Simulation summary

## CuPtTiW (P4mm)
PET-OMAD-S (machine-learned potential) results
remark: without LO-TO splitting
maximum zone-center phonon frequency (no LO-TO splitting): 269 1/cm

## W2Ta (I4/mmm)
r2SCAN results
remark: without LO-TO splitting
maximum zone-center phonon frequency (no LO-TO splitting): 213 1/cm

## FK (Fm-3m)
AM05 results
remark: without LO-TO splitting
maximum zone-center phonon frequency (no LO-TO splitting): 170 1/cm
expt.: highest zone-centre phonon 185.8 cm⁻¹

## HgLiN (F-43m)
LDA results
remark: without LO-TO splitting
maximum zone-center phonon frequency (no LO-TO splitting): 291 1/cm

## Al2IrRh (P3m1)
PET-OMat-S (machine-learned potential) results
remark: without LO-TO splitting
maximum zone-center phonon frequency (no LO-TO splitting): 349 1/cm

## omega-Ti, -1.5% biaxial strain in the (0001) plane
GFN1-xTB (tight binding) results
remark: without LO-TO splitting
maximum zone-center phonon frequency (no LO-TO splitting): 302 1/cm

## hcp Cd (P6_3/mmc), at 4 GPa
LDA results
remark: without LO-TO splitting
maximum zone-center phonon frequency (no LO-TO splitting): 142 1/cm

## BaGa2H2 (P-3m1)
PBEsol results
remark: without LO-TO splitting
maximum zone-center phonon frequency (no LO-TO splitting): 1403 1/cm

## SbZr (Fm-3m)
r2SCAN results
remark: without LO-TO splitting
maximum zone-center phonon frequency (no LO-TO splitting): 194 1/cm

## C4MoTaW2 (Pmm2)
PBEsol results
remark: without LO-TO splitting
maximum zone-center phonon frequency (no LO-TO splitting): 747 1/cm

## AlB2-type B2Nb
PBEsol results
remark: without LO-TO splitting
maximum zone-center phonon frequency (no LO-TO splitting): 818 1/cm

## C2CaO6Zn (R-3)
PET-OMAD-S (machine-learned potential) results
remark: without LO-TO splitting
maximum zone-center phonon frequency (no LO-TO splitting): 1398 1/cm

## AsFeNa (P4/nmm)
PBEsol results
remark: without LO-TO splitting
maximum zone-center phonon frequency (no LO-TO splitting): 313 1/cm
expt.: highest zone-centre phonon 281 cm⁻¹ (single crystal, polarised Raman scattering)

## AlB2-type MgB2 (P6/mmm)
PBEsol results
remark: without LO-TO splitting
maximum zone-center phonon frequency (no LO-TO splitting): 692 1/cm

## LiNbO3-type LiO3Os (R3c)
PET-OMAD-S (machine-learned potential) results
remark: without LO-TO splitting
maximum zone-center phonon frequency (no LO-TO splitting): 686 1/cm

## zinc-blende AlAs (F-43m), -0.8% uniaxial strain along [001]
GFN1-xTB (tight binding) results
remark: without LO-TO splitting
maximum zone-center phonon frequency (no LO-TO splitting): 339 1/cm
expt.: unstrained AlAs (zinc blende, F-43m): highest zone-centre phonon 363 cm⁻¹ (Raman)

## ZB InP, +2% uniaxial strain along [111]
PET-OMat-S+D3(BJ) (machine-learned potential) results
remark: without LO-TO splitting
maximum zone-center phonon frequency (no LO-TO splitting): 294 1/cm
expt.: unstrained InP (zinc blende (B3), F-43m): highest zone-centre phonon 306.9 cm⁻¹ (confocal micro-Raman)

## AlGaN2 (P-4m2)
PBEsol results
remark: without LO-TO splitting
maximum zone-center phonon frequency (no LO-TO splitting): 767 1/cm

## AlB2-type B2Y (P6/mmm)
PET-OMAD-S (machine-learned potential) results
remark: without LO-TO splitting
maximum zone-center phonon frequency (no LO-TO splitting): 620 1/cm

## MoN4Nb3 (P-6m2)
PBEsol results
remark: without LO-TO splitting
maximum zone-center phonon frequency (no LO-TO splitting): 659 1/cm

## ε-H2Ti
LDA results
remark: without LO-TO splitting
maximum zone-center phonon frequency (no LO-TO splitting): 1394 1/cm

## rock-salt BrRb (Fm-3m)
PBEsol results
remark: without LO-TO splitting
maximum zone-center phonon frequency (no LO-TO splitting): 86 1/cm
expt.: BrRb (Fm-3m): highest zone-centre phonon 88 cm⁻¹ (film, far-infrared transmission)

## BPSe4 (I-4)
PBEsol results
remark: without LO-TO splitting
maximum zone-center phonon frequency (no LO-TO splitting): 604 1/cm

## B1 HLi
PBEsol results
remark: without LO-TO splitting
maximum zone-center phonon frequency (no LO-TO splitting): 629 1/cm
expt.: highest zone-centre phonon 590.4 cm⁻¹ (zone-centre TO phonon)

## rock-salt AgBr (Fm-3m), at 6 GPa
PET-OMAD-S (machine-learned potential) results
remark: without LO-TO splitting
maximum zone-center phonon frequency (no LO-TO splitting): 121 1/cm
expt.: AgBr (Fm-3m) at ambient pressure: highest zone-centre phonon 79 cm⁻¹ (290 K, far-infrared reflection)

## Al3InP4 (P-43m)
PBEsol results
remark: without LO-TO splitting
maximum zone-center phonon frequency (no LO-TO splitting): 423 1/cm

## cubic double perovskite Ba2O6WZn
PBEsol results
remark: without LO-TO splitting
maximum zone-center phonon frequency (no LO-TO splitting): 810 1/cm
expt.: highest zone-centre phonon 822 cm⁻¹ (powder, Raman)

## As2CaMg2 (P-3m1)
PBEsol results
remark: without LO-TO splitting
maximum zone-center phonon frequency (no LO-TO splitting): 278 1/cm

## KN3 (R-3m)
PBEsol results
remark: without LO-TO splitting
maximum zone-center phonon frequency (no LO-TO splitting): 2205 1/cm
expt.: KN3 (I4/mcm): highest zone-centre phonon 2030 cm⁻¹ (powder, IR spectroscopy)

## rock-salt SrSe (Fm-3m)
PBEsol results
remark: without LO-TO splitting
maximum zone-center phonon frequency (no LO-TO splitting): 137 1/cm
expt.: zone-centre TO phonon 141 cm⁻¹

## MgAgAs-type GePtTi, at 12 GPa
PBEsol results
remark: without LO-TO splitting
maximum zone-center phonon frequency (no LO-TO splitting): 280 1/cm

## hcp Mg (P63/mmc), +1.5% biaxial strain in the (10-10) plane
PBE results
remark: without LO-TO splitting
maximum zone-center phonon frequency (no LO-TO splitting): 211 1/cm
expt.: unstrained Mg (hcp, P63/mmc): highest zone-centre phonon 7.23 THz (290 K, Γ3+ mode, from force-constant fit to measured phonon data)